Simulation summary

D019 V3Sn, under an applied pressure of 2 GPa by DFT (LDA) → volume 14.5 Å³ per atom [experimental value: V3Sn (P63/mmc) at ambient pressure: volume = 15.99 Å³/atom (diffraction)]
BaAl2ZrO6 (R32, #155), under an applied pressure of 6 GPa by rigid-ion Morse (force field) → volume 10.6 Å³ per atom
ZrNbRu2Si2 (Pm, #6) by DFT-PBE → volume 15.4 Å³ per atom
GaAl2As3 (Imm2, #44), uniaxially strained by -1.2% along [100] by GFN1-xTB (tight binding) → volume 22.3 Å³ per atom
α-Hg2MoO4 by rev-vdW-DF2 → volume 16.5 Å³ per atom
HfWTe8 (P422) by MACE-MPA-0 (machine-learned potential) → volume 30.1 Å³ per atom
hexagonal CdTe by MACE-MPA-0 (machine-learned potential) → volume 36.9 Å³ per atom [experimental value: CdTe (F-43m): volume = 34.01 Å³/atom (diffraction)]
Ge2ZrSiO6 (Pmm2, #25) by PET-MAD-S 1.6 (machine-learned potential) → volume 12.4 Å³ per atom
AgCu2Sn (Amm2, #38), (100)-plane biaxial strain: +1% by SevenNet-0 (machine-learned potential) → volume 16.3 Å³ per atom
NbWC (P3m1) by SevenNet-l3i5 (machine-learned potential) → volume 13.7 Å³ per atom
CdZnS2 (P3m1) by DFT-PBEsol → volume 21.8 Å³ per atom
Cs2ClBr (Fm-3m) by DFT-PBEsol → volume 36.2 Å³ per atom
Fe (Fm-3m, #225) by DFT (LDA) → volume 9.6 Å³ per atom [experimental value: Fe (Im-3m): volume = 11.73 Å³/atom (diffraction)]
TiSiO4 (I-4), +1% biaxial strain in the (110) plane by DFT-PBE → volume 21.0 Å³ per atom
rock-salt PbTe (Fm-3m, #225), uniaxially strained by -2% along [001] by DFT-PBE → volume 34.8 Å³ per atom [experimental value: unstrained PbTe (Fm-3m): volume = 33.90 Å³/atom (diffraction)]
HfTiZr2O8 (P-1, #2), (001)-plane biaxial strain: -1.5% by DFT-PBEsol → volume 11.8 Å³ per atom
AlB7N6As2 (Pm, #6) by optB88-vdW → volume 12.7 Å³ per atom
MgSiP2 (R-3m, #166) by DFT-PBE → volume 17.0 Å³ per atom [experimental value: MgSiP2 (I-42d): volume = 20.65 Å³/atom (diffraction)]
HfZr2TiS8 (Pmm2, #25) by DFT-PBEsol → volume 18.8 Å³ per atom
La2RuCuSb4 (P-4m2, #115), (100)-plane biaxial strain: -1% by MACE-MPA-0 (machine-learned potential) → volume 25.1 Å³ per atom
SiGe (R3m, #160) by GFN1-xTB (tight binding) → volume 23.2 Å³ per atom
LaOs3Si2 (P6/mmm, #191), uniaxially strained by +1% along [11-20] by PET-OMat-S (machine-learned potential) → volume 17.1 Å³ per atom
Y3Sc2InN6 (P3m1, #156) by PET-MAD-S 1.6 (machine-learned potential) → volume 13.2 Å³ per atom
SnCdZn2O4 (Pm) by MACE-MPA-0 (machine-learned potential) → volume 14.7 Å³ per atom
LuBa2Cu3O6 (P4/mmm, #123), uniaxially strained by +2.4% along [001] by PW91 → volume 15.3 Å³ per atom [experimental value: unstrained LuBa2Cu3O6 (P4/mmm): volume = 14.55 Å³/atom (diffraction)]
LaYAl2O6 (I-42m, #121) by CHGNet 0.3.0 (machine-learned potential) → volume 10.8 Å³ per atom
Li3Ag (Fm-3m, #225) by DFT-PBE → volume 17.0 Å³ per atom
zinc-blende CdS (F-43m), at 2 GPa by PET-MAD-S 1.6 (machine-learned potential) → volume 24.6 Å³ per atom [experimental value: CdS (F-43m) at ambient pressure: volume = 24.81 Å³/atom (diffraction)]
Ba2SrTi3O9 (Pm) by rigid-ion Morse (force field) (remark: doubtful) → volume 12.6 Å³ per atom
InB3N2As2 (R3m, #160), under an applied pressure of 12 GPa by GFN1-xTB (tight binding) → volume 11.3 Å³ per atom
Ti3NbCo12 (Cmmm, #65) by TPSS → volume 11.3 Å³ per atom
Al3PAsSb (P3m1, #156) by PET-MAD-S 1.6 (machine-learned potential) → volume 24.2 Å³ per atom